Simulation summary

PBE+D3(BJ) predicts that rhombohedral MoAsBr (R3m, no. 160) has a formation energy of -0.26 eV per atom. DFT (PBEsol) gives trigonal ordered Cd0.25Mg0.75S0.75Te0.25 (P3m1, no. 156) a formation energy of -1.03 eV per atom. WC gives trigonal Pb3La3TlGa2 (P3, no. 143) (remark: doubtful: it includes the strain energy of another functional's geometry) a formation energy of -0.45 eV per atom. DFT (PBEsol) gives orthorhombic SrCdAsI (Pmm2, no. 25) a formation energy of -0.73 eV per atom. DFT-LDA predicts that Mg2SnSiO6 (Cm) (remark: doubtful: it includes the strain energy of another functional's geometry) has a formation energy of -2.61 eV per atom. DFT (PBE) gives orthorhombic titanium orthosilicate (TiSiO4) (Cmmm, no. 65) (remark: doubtful: it includes the strain energy of another functional's geometry) a formation energy of -2.74 eV per atom. SCAN predicts that monoclinic ordered CoAgIn1.5Al1.5 (Pm, no. 6) (remark: doubtful: it includes the strain energy of another functional's geometry) has a formation energy of -0.14 eV per atom. PET-OMat-S (machine-learned potential) gives CoNi4Si10 (Immm) a formation energy of -0.39 eV per atom. PBE+D2 predicts that rhombohedral Na2HCl (R-3m, no. 166) has a formation energy of -1.12 eV per atom. DFT-LDA predicts that orthorhombic Ta2NbC3 (Pmc2_1, no. 26) (remark: doubtful: it includes the strain energy of another functional's geometry) has a formation energy of -0.17 eV per atom. DFT (PBEsol) predicts that tetragonal Rb2PbCdCl6 (P4/mmm, no. 123) has a formation energy of -1.47 eV per atom. r2SCAN meta-GGA predicts that CrNbCN (R3m) (remark: doubtful: it includes the strain energy of another functional's geometry) has a formation energy of -0.68 eV per atom. DFT (PBEsol) gives CdZn3O4 (P4/mmm) a formation energy of -1.22 eV per atom. WC gives spinel cadmium indium selenide (Fd-3m, no. 227) (remark: doubtful: it includes the strain energy of another functional's geometry) a formation energy of -0.54 eV per atom. DFT-LDA gives SbTe4 (P4/mcc) a formation energy of 0.08 eV per atom. PBE+rVV10L gives BiTaO4 (Cmmm) (remark: doubtful: it includes the strain energy of another functional's geometry) a formation energy of -2.16 eV per atom. Experimentally, WO3 (yellow, P21/c) has a formation enthalpy of -840 kJ/mol (298 K). PBE+D3(BJ) gives orthorhombic tungsten trioxide (WO3) (Cmcm, no. 63) a formation energy of -2.05 eV per atom. Measurements on WSe2 (P63/mmc) find a formation enthalpy of -190.2 kJ/mol (298.15 K, third-law evaluation of vapour pressures at 1173-1423 K, uncertainty 10 kJ/mol, Knudsen effusion). DFT-LDA gives Td-tungsten diselenide (remark: doubtful: it includes the strain energy of another functional's geometry) a formation energy of -0.49 eV per atom. WC gives tetragonal ordered MgHf0.5Zr0.5O3 (P4/mmm, no. 123) a formation energy of -2.72 eV per atom. As measured, ZrSiO4 (I41/amd) has a formation enthalpy of -2024 kJ/mol (298 K, NIST-JANAF thermochemical tables). MACE-MPA-0+D3(BJ) (machine-learned potential) predicts that monoclinic zirconium silicate (ZrSiO4) (P2, no. 3) has a formation energy of -3.10 eV per atom. rev-vdW-DF2 gives trigonal TiPdTe4 (P-3m1, no. 164) a formation energy of -0.48 eV per atom. PET-OMat-S (machine-learned potential) gives orthorhombic RuRh (Cmmm, no. 65) a formation energy of 0.39 eV per atom. LAK gives monoclinic IrPtNi2Si4 (Pm, no. 6) (remark: doubtful: it includes the strain energy of another functional's geometry) a formation energy of -0.51 eV per atom. r2SCAN+rVV10 predicts that rhombohedral ordered Ga0.6Al0.4P (R3m, no. 160) (remark: doubtful: it includes the strain energy of another functional's geometry) has a formation energy of -0.59 eV per atom. SevenNet-l3i5+D3(BJ) (machine-learned potential) gives tetragonal ordered Ca0.5Ba0.5ZrO3 (P4/mmm, no. 123) a formation energy of -3.23 eV per atom. PET-OMat-S (machine-learned potential) predicts that tetragonal Mo3Re (P4/mmm, no. 123) has a formation energy of 0.03 eV per atom. PBE+D3(BJ) predicts that rhombohedral Hg2SbBr (R3m, no. 160) has a formation energy of -0.13 eV per atom. r2SCAN+rVV10 predicts that orthorhombic KScTi2O6 (Amm2, no. 38) (remark: doubtful: it includes the strain energy of another functional's geometry) has a formation energy of -3.26 eV per atom. DFT (PBE) gives InCo2Sb (P-6m2) a formation energy of 0.06 eV per atom. RPBE predicts that CoCu3 (Pmm2) (remark: doubtful: it includes the strain energy of another functional's geometry) has a formation energy of 0.19 eV per atom. WC gives an atomically thin sheet of HfNbSe2Te2 (remark: doubtful: it includes the strain energy of another functional's geometry) a formation energy of -0.79 eV per atom. DFT (PBE) predicts that LuNi2B2C (I4/mmm) has a formation energy of -0.52 eV per atom.